{"compound": "MgZn5O6", "space_group": "P3m1", "method": "LDA", "hole mass (harmonic mean over directions) [m_e]": 0.616}
{"compound": "hafnium zirconium niobium oxide (Hf2ZrNbO8)", "space_group": "Pmm2, #25", "system": "-1.2% biaxial strain in the (010) plane", "method": "LDA", "remark": "doubtful", "density of states within about 0.4 eV of the Fermi level [states/eV per atom]": 0.246}
{"compound": "tantalum boride (TaB2)", "space_group": "P63/mmc, #194", "method": "PBE", "formation energy [eV/atom]": -0.66, "measured": "TaB2 (hexagonal, P6/mmm): formation enthalpy -52 kcal/mol"}
{"compound": "indium gallium antimonide (InGa6Sb7)", "space_group": "R3m, #160", "system": "-2% uniaxial strain along [11-20]", "method": "PBE", "energy relative to the unstrained cell [meV/atom]": 2.749, "uniaxial stress, positive in tension [GPa]": -1.416}
{"compound": "ruthenium iridium oxide (RuIr3O8)", "space_group": "R-3, #148", "method": "PBE", "remark": "without LO-TO splitting", "highest zone-center phonon [cm-1]": 669}
{"compound": "gallium aluminum arsenide (GaAlAs2)", "space_group": "P3m1, #156", "system": "+4.5% biaxial strain in the (0001) plane", "method": "PBEsol", "energy relative to the unstrained cell [meV/atom]": 42.99, "mean in-plane stress, positive in tension [GPa]": 6.163}
{"compound": "intermetallic AgCu2Sn", "space_group": "Pm, #6", "system": "-0.8% uniaxial strain along [010]", "method": "LDA", "volume [Å³/atom]": 14.8}
{"compound": "ZrSiO4", "space_group": "F-43m, #216", "method": "PBEsol", "remark": "without LO-TO splitting", "highest zone-center phonon [cm-1]": 1049, "measured": "ZrSiO4 (zircon, tetragonal, I41/amd): highest zone-centre phonon 1008 cm⁻¹ (Raman spectroscopy)"}
{"compound": "wurtzite GaSb", "method": "PBEsol", "lowest optical phonon at the zone centre (negative if imaginary) [cm⁻¹]": 38.04}
{"compound": "Sc2SeTe2", "system": "sheet, -2.4% uniaxial strain in its plane, at right angles to a shortest lattice vector", "method": "MACE-MPA-0 (machine-learned potential)", "energy relative to the unstrained cell [meV/atom]": 3.606, "uniaxial stress, positive in tension [N/m]": -1.712}
{"compound": "B20 FeSi", "method": "PET-MAD-S 1.6 (machine-learned potential)", "remark": "without LO-TO splitting", "highest zone-center phonon [cm-1]": 468, "measured": "highest zone-centre phonon 454 cm⁻¹ (cubic B20, single crystal, 4 K, far-infrared reflectivity)"}
{"compound": "InAlPSb", "space_group": "P-4m2, #115", "method": "SevenNet-l3i5 (machine-learned potential)", "remark": "without LO-TO splitting", "highest zone-center phonon [cm-1]": 342}